Computed values

At the SCAN level, CsInMo2O8 (P-3m1) shows a cell volume per atom of 20 Å^3/atom.

According to Stillinger-Weber (force field), Zn2SeTe (P3m1) (biaxial ε∥ = -1.5%, (11-20) plane) has a cell volume per atom of 25 Å^3/atom.

According to DFT (PBE), MnCo2 (P-3m1) has a cell volume per atom of 10 Å^3/atom.

At the DFT (PBEsol) level, ScLaO3 (R32) shows a cell volume per atom of 14 Å^3/atom. In the lab, ScLaO3 (Pnma) shows a volume of 13.31 Å³/atom (diffraction).

According to DFT (PBEsol), Na5MnO5 (C2/c) (non-spin-polarized) has a cell volume per atom of 13 Å^3/atom.

At the DFT (r2SCAN) level, rock-salt GeSe shows a cell volume per atom of 22 Å^3/atom. When GeSe (Pnma) is measured, the volume is 22.57 Å³/atom (diffraction).

According to DFT (PBE), Ga2AlBN2As2 (P3m1) has a cell volume per atom of 15 Å^3/atom.

At the PET-MAD-S 1.6 (machine-learned potential) level, Ga3AlN4 (Pm) (biaxial ε∥ = -0.75%, (001) plane) shows a cell volume per atom of 11 Å^3/atom.

At the SevenNet-0 (machine-learned potential) level, B20 CoGe shows a cell volume per atom of 13 Å^3/atom.

At the PET-OMat-S (machine-learned potential) level, Pb2CdAs2 (Cmc21) shows a cell volume per atom of 29 Å^3/atom.

At the PET-OMat-S (machine-learned potential) level, TaNbO5 (Pm) shows a cell volume per atom of 14 Å^3/atom.

According to SevenNet-0+D3(BJ) (machine-learned potential), wurtzite GaP (uniaxially strained by +1% along [11-20]) has a cell volume per atom of 20 Å^3/atom. Measurements on unstrained GaP (F-43m) find a volume of 20.24 Å³/atom (diffraction).

At the DFT (PBEsol) level, tetragonal SrSi2 (uniaxially strained by -1.2% along [001]) shows a cell volume per atom of 22 Å^3/atom. As measured, unstrained SrSi2 (I41/amd) has a volume of 22.63 Å³/atom (diffraction).

According to PET-MAD-S 1.6 (machine-learned potential), Cd5S4Se (I-4m2) has a cell volume per atom of 26 Å^3/atom.

According to PET-OMat-S+D3(BJ) (machine-learned potential), BaPbTi2O6 (Fm-3m) has a cell volume per atom of 13 Å^3/atom.

At the GFN1-xTB (tight binding) level, RuCo2NiSi8 (P4/mmm) (P = 2 GPa) (remark: doubtful: it relaxed to a cell whose proportions differ from the given one's by over 8%) shows a cell volume per atom of 15 Å^3/atom.